Computed values

[r2SCAN] Zn17In2 [R-3m]: interband ε2 (3 eV) = 6.6, interband ε2 (5 eV) = 1.5
[r2SCAN+rVV10] Sc2S2IBr [Pmm2]: mean Bader basin volume (Sc) = 10.3 Å³, mean Bader basin volume (S) = 29.1 Å³, mean Bader basin volume (I) = 47.4 Å³, mean Bader basin volume (Br) = 38.2 Å³
[r2SCAN] Rb3HSe2O8 (trirubidium hydrogen diselenate) [C2/c]: hole mass (at 2° from c) = 5.9 m_e, hole mass (along b) = 7.1 m_e
[r2SCAN] Hf2Ni2Rh4B [I4/mmm]: net moment = 0.05 μB per atom
[HSE06] Ra2MnF6 [P-3m1]: calculated least direct gap = 5.40 eV, calculated band gap with spin-orbit coupling = 5.41 eV
[r2SCAN] Er3B5O12 [Pmna]: mean Bader charge (Er) = 2.25 e, mean Bader charge (B) = 2.43 e, mean Bader charge (O) = -1.57 e
[r2SCAN] Mg3Ag2Ga [P4/mmm]: mean Bader charge (Mg) = 1.55 e, mean Bader charge (Ag) = -1.56 e, mean Bader charge (Ga) = -1.53 e
[r2SCAN+rVV10] C15H11N5O [P-1]: field gradient Vzz (O) = 19.1 ×10²¹ V/m², field gradient's asymmetry (O) = 0.23, quadrupole coupling size (O) = 11.8 MHz, highest NQR line (O) = 3.52 MHz
[r2SCAN] CaZrRuO6 [P-31c]: calculated band gap = 0.00 eV
[r2SCAN] Na2Au3TlAs2 [R-3m]: plasma frequency = 0.68 eV, rms Fermi velocity = 3.87 ×10⁵ m/s, resistivity times mean free path = 480 ×10⁻¹⁶ Ω m², lowest plasma frequency = 0.35 eV, highest plasma frequency = 0.80 eV, resistivity times mean free path along best axis = 356 ×10⁻¹⁶ Ω m²
[r2SCAN] Mg3Pt12Bi [P4/mmm]: states at Fermi level with spin-orbit coupling = 0.77 per eV per atom
[r2SCAN] Y2FeIrSi2 [P-4m2]: mean Bader charge (Y) = 1.57 e, mean Bader charge (Fe) = -0.22 e, mean Bader charge (Ir) = -2.08 e, mean Bader charge (Si) = -0.41 e
[r2SCAN+rVV10] Cs2KPa3S8 [Cm]: nearest neighbours (Pa–S) = 2.65 Å, nearest neighbours (K–S) = 3.05 Å, nearest neighbours (Cs–S) = 3.28 Å
[HSE06] Sr3LaMn2W2O12 [P1]: calculated band gap = 1.31 eV
[r2SCAN+rVV10] Rb5CuAs2 [P63/mmc]: electron mass (in the ab plane) = 0.31 m_e, electron mass (along c) = 0.20 m_e
[r2SCAN] CaHgF6 [R-3]: effective density of valence states at 300 K = 1.2e+21 per cm³, distance to the next valence band of its spin = 0.00 eV, distance to the valence top of the other spin = 0.65 eV
[r2SCAN shifted to the HSE06 gap] SrAuO2 [C2/m]: refractive index at long wavelengths = 2.36, electronic permittivity = 5.56, refractive index at 589 nm = 2.54, birefringence at long wavelengths = 0.406, birefringence at 589 nm = 0.577, Abbe number = 8.1
[r2SCAN] Gd2MoO3(SeO3)3 [P-1]: electron mass (at 24° from a) = 5.0 m_e, electron mass (at 27° from b) = 15 m_e, electron mass (at 15° from [11−1]) = 28 m_e
[r2SCAN] V6Mo5Ir [Immm]: calculated band gap with spin-orbit coupling = 0.00 eV
[r2SCAN] EuPd2P2 [I4/mmm]: field gradient Vzz (Eu) = -2.24 ×10²¹ V/m², field gradient's asymmetry (Eu) = 0.19, quadrupole coupling size (Eu) = 48.8 MHz, highest NQR line (Eu) = 14.5 MHz, field gradient Vzz (P) = 5.25 ×10²¹ V/m², field gradient's asymmetry (P) = 0.01
[r2SCAN] Mg3Pd4Ga [I4/mmm]: mean Bader basin volume (Mg) = 5.4 Å³, mean Bader basin volume (Pd) = 23.1 Å³, mean Bader basin volume (Ga) = 13.6 Å³
[r2SCAN] Ba2RhAu3Sn4 [P-4m2]: mean Bader charge (Ba) = 1.32 e, mean Bader charge (Rh) = -0.74 e, mean Bader charge (Au) = -1.02 e, mean Bader charge (Sn) = 0.29 e
[HSE06] CaCuO2 [Cmcm]: calculated band gap = 3.52 eV [lab value: CaCuO2 (P4/mmm): band gap 1.5 eV]
[r2SCAN+rVV10] KEuPSe4 [P2_1/m]: calculated band gap = 0.16 eV [lab value: band gap 1.88 eV]
[r2SCAN] Pd12AuSn3 [P4/mmm]: states at the Fermi level = 0.75 per eV per atom
[r2SCAN] Ru4Ga3Sn [P4/mmm]: states at Fermi level with spin-orbit coupling = 0.78 per eV per atom
[r2SCAN] MgInSn2 [Cmcm]: interband ε2 (0.5 eV) = 106, interband ε2 (0.75 eV) = 69, interband ε2 (1 eV) = 62, interband ε2 (1.25 eV) = 44, interband ε2 (1.5 eV) = 45, interband ε2 (2 eV) = 31
[r2SCAN] KAgPtF6 [P-31c]: volume = 15.1 Å³ per atom
[r2SCAN] Y2ScCu [P4mm]: absorption of a small sphere in water (400 to 700 nm) = 26 μm²/μm³, absorption of a small sphere in water (700 to 1350 nm) = 6.8 μm²/μm³
[r2SCAN] Fr2NaCdF6 [Fm-3m]: field gradient Vzz (Fr) = 0.00 ×10²¹ V/m², field gradient Vzz (Na) = 0.00 ×10²¹ V/m², field gradient Vzz (Cd) = 0.00 ×10²¹ V/m², field gradient Vzz (F) = 13.3 ×10²¹ V/m², field gradient's asymmetry (F) = 0.00
[r2SCAN] CaMg5P4 [P-3m1]: energy of formation = -0.96 eV per atom
[r2SCAN] Mg2Au3 [I4/mmm]: field gradient Vzz (Mg) = 0.23 ×10²¹ V/m², field gradient's asymmetry (Mg) = 0.00, quadrupole coupling size (Mg) = 1.12 MHz, highest NQR line (Mg) = 0.337 MHz